[DFT (PBEsol)] BiSnSbTe4, two-dimensional crystal: hole effective mass (harmonic mean over directions) = 0.462 m_0
[LDA (VWN)] tin(IV) oxide [No. 137]: theoretical direct band gap = 1.193 eV [measured: SnO2 (P42/mnm): band gap 3.5 eV (n-type electrode)]
[MACE-MPA-0 (machine-learned potential)] CuZn3O4 [P3m1]: arithmetic mean of the Voigt and Reuss shear moduli = 31.05 GPa, polycrystalline Young's modulus (Hill) = 86.19 GPa, C11 = 178.2 GPa, C12 = 116.6 GPa, C13 = 95.65 GPa, C33 = 183.5 GPa
[PET-MAD-S 1.6 (machine-learned potential)] MgAl2CSi [P3m1], at 3 GPa: V/N = 15 A^3/atom
[DFT (PBEsol)] Co8Ta3Ti [No. 115], -2% biaxial strain in the (001) plane: lattice constant a = 4.584 Å, unit-cell edge length c = 6.740 Å, density = 12.45 g/cm^3, average nearest-neighbor distance ⟨dNN⟩ = 2.422 Å, minimum distance from Ti to its nearest neighbors = 2.695 Å, longest Ti–X distance (X = first-shell neighbor) = 2.822 Å
[PBE+U] TlMnYO4 [No. 129]: magnetic moment = 0.4 Bohr magnetons per atom
[PET-MAD-S 1.6+D3(BJ) (machine-learned potential)] alpha-trisilicon tetranitride [No. 159], +2.4% biaxial strain in the (11-20) plane: V/N = 11 A^3/atom [measured: unstrained Si3N4 (P31c): volume 10.49 Å³/atom (diffraction)]
[r2SCAN meta-GGA] HfZr2TiN4 [Pmm2], +3% biaxial strain in the (001) plane: V/N = 12 A^3/atom